Formula	Space group	expt.	Theory	Remark	Energy of formation [eV per atom]
ordered Ge$_{0.25}$Si$_{0.75}$O$_{2}$	Cmmm	-	DFT (PBEsol)	doubtful: it includes the strain energy of another functional's geometry	-2.53
WSeTe	P6$_{3}$mc	-	DFT-LDA	doubtful: it includes the strain energy of another functional's geometry	-0.28
In$_{6}$Te$_{3}$Se$_{2}$S	Cm	-	SevenNet-l3i5+D3(BJ) (machine-learned potential)	-	-0.38
Ni3Sn	P63/mmc	formation enthalpy -93.8 kJ/mol	PET-OMat-S (machine-learned potential)	-	-0.18
H$_{4}$CdZnO$_{4}$	P2/m	-	DFT-LDA	doubtful: it includes the strain energy of another functional's geometry	-1.38
ScTiC$_{2}$	R$\bar{3}$m	-	DFT (PBEsol)	-	-0.57
ScYO$_{3}$	Cm	-	DFT (PBEsol)	-	-3.51
ordered Hf$_{0.5}$Zr$_{0.5}$S$_{2}$	C2/m	-	r²SCAN+D3(BJ)	-	-1.88